| formula | space group | system | method | remark | result | experiment |
|---|---|---|---|---|---|---|
| CdZn26S27 | F-43m | - | DFT (r2SCAN) | - | atomic volume 20 Å³/atom | - |
| YCu$_4$Al$_8$ | I4/mmm | - | DFT (r2SCAN) | - | ΔH$_f$ -0.3 eV/atom | - |
| LiMgTa$_4$O$_{12}$ | Pmmm | - | DFT (r2SCAN) | - | net magnetic moment μ 0.0 μ_B/atom | - |
| BaCa2Pt3 | Cmcm | - | r²SCAN+rVV10 | - | ΔH$_f$ -0.8 eV/atom | - |
| ThZrAs | I4/mmm | - | r²SCAN+rVV10 | - | ΔH$_f$ -1.0 eV/atom | - |
| PbFCl-type SrIF | - | - | a calculation of Ce³⁺'s light (PBEsol ΔSCF and a learned potential's force constants) | - | linewidth of each of the two Ce(III) emission sub-bands at 300 K 149 meV | - |
| HS-Si-O-Si(NH)-OH dimer structure at a strain of +0.5% | - | - | DFT (PBE) | - | E$_{strain}$ + E$_{steric}$ 0.61 eV per dimer; ionization energy 4.86 eV | - |
| H\|Ge2Si1\|H at −0.48% strain with 6×10¹² holes per cm² | - | - | Our DFT code (LDA, charged gate) | - | Stark-effect gap shift ΔE$_g$ 23 meV; V$_G$ -0.433 V; capacitance-equivalent SiO₂ thickness 1.75 nm | - |
| CuZr$_3$PS$_4$ | P2/m | element: Cu, temperature: 600, vacancies: 0 | PET-MAD, by classical dynamics | - | Cu diffusion activation energy E$_a$ (defect-free crystal, universal MLIP MD) 0.24 eV | - |
| Si: the Si(001) surface with 1 Cl, 1 Ge and 3 Si added, structure 9f9862 | - | - | DFT (r2SCAN) | - | energy change from the start -2.20 eV | - |
| Cr$_2$N | P$\bar{3}$1m | compare: mixture | RPBE against the same mixture | - | ΔE$_{RPBE}$ vs. competing-phase mixture -27 meV per atom | - |
| ZrO2: monoclinic ZrO2 with 2 Cl and 1 F added, and 2 O removed, in charge state +1, structure 3c6076 | - | - | Our DFT code (PBEsol) | - | energy change from the start -1.96 eV | - |
| Tl$_2$Zn$_2$O$_3$ | R32 | - | r²SCAN+rVV10 | - | atomic volume 19 Å³/atom | - |
| corundum (Al$_2$O$_3$) | - | - | r²SCAN+rVV10 | - | atomic volume 8 Å³/atom | volume = 8.47 Å³/atom (diffraction) |
| HgHf$_2$CS$_2$(0001) surface | R$\bar{3}$m | - | r²SCAN+rVV10 | - | surface energy 0.2 J m-2 | - |
| ScZrO$_2$Br$_2$ | Pmm2 | - | HSE06+D3 | - | net magnetic moment μ 0.0 μ_B/atom | - |
| TbBe$_2$Si$_2$(103) surface | I4/mmm | - | DFT (r2SCAN) | - | vacuum work function 4.1 eV | - |
| LaNiSi2 | Cmcm | (131) surface, no spin | DFT (r2SCAN) | - | vacuum work function 3.5 eV | - |
| KCu$_2$Se$_2$(001) surface | I4/mmm | - | DFT (PBE) | - | vacuum work function 2.1 eV | - |
| CaSm2SnC | P4/mmm | - | DFT (r2SCAN) | - | ΔH$_f$ -0.6 eV/atom | - |
| TiPt$_3$ | C2/m | - | DFT (r2SCAN) | - | atomic volume 15 Å³/atom | TiPt3 (P-3m1): volume = 14.61 Å³/atom (diffraction) |
| PbZrF$_6$ | Cmme | element: F, temperature: 800, vacancies: 0 | PET-MAD, by classical dynamics | an upper limit | log10 of the F tracer diffusivity (or its upper bound) at 800 K in the defect-free crystal from universal MLIP molecular dynamics -7.40 cm²/s; log10 of the F-ion conductivity (or its upper bound) at 800 K in the defect-free crystal from MD with a universal machine-learning potential -2.32 S/cm | - |
| (111)-oriented copper surface with 2 Si and 2 H as extra atoms (structure no. 203104) | - | - | DFT (r2SCAN) | - | energy change from the start -1.44 eV | - |
| NbSBr | I-4m2 | - | DFT (r2SCAN) | - | mass density 4.94 g/cc; cohesion energy 4.80 eV/atom | - |
| ZnTe doped to 10^16.9 cm⁻³ with arsenic and grown at 600 °C with the anion chemical potential a fraction 0.3 of the way from the anion-poor to the anion-rich limit | - | - | VASP (PBEsol with hybrid band edges) | in holes, at the solubility limit | log10 of the doping limit per cubic centimeter 18.29 | - |
| YCo3 | R-3m | - | DFT (r2SCAN) | - | atomic volume 15 Å³/atom | volume = 14.77 Å³/atom (diffraction) |
| HfAlB$_4$ | P6/mmm | - | DFT (r2SCAN) | - | atomic volume 9 Å³/atom | - |
| silicon–germanium with 10% germanium content, doped with gallium to 10^15.5 atoms/cm³ and antimony to 10^16 atoms/cm³ and annealed at 300 °C following growth at 900 °C in a hydrogen ambient of 10^−1 bar | - | - | VASP (PBEsol with hybrid band edges) | - | log10 hole carrier concentration (cm-3) 6.002; acceptor ionisation energy 0.0396 eV; log10 of the number of compensating elementary charges per cm³ 16; chemical-potential supersaturation -0.784 eV | - |
| Rh2Si | Pnma | - | DFT (r2SCAN) | - | mass density 9.86 g/cc; E$_{hull}$ (compound itself excluded from the hull) -33 meV per atom; cohesion energy 5.93 eV/atom; electronic density of states at the Fermi level N(E$_F$) 0.75 per eV per atom | density = 9.899 g/cm³ (PbCl2 type, X-ray density) |
| Li2NiO3 | C2/m | - | DFT (r2SCAN) | - | K$_0$ 134 GPa | - |
| MgIn$_2$Se$_4$ | R3m | - | HSE06+D3 | - | net magnetic moment μ 0.0 μ_B/atom | - |
| LiAlGeSe$_4$ | I222 | - | r²SCAN+rVV10 | - | ΔH$_f$ -0.8 eV/atom | - |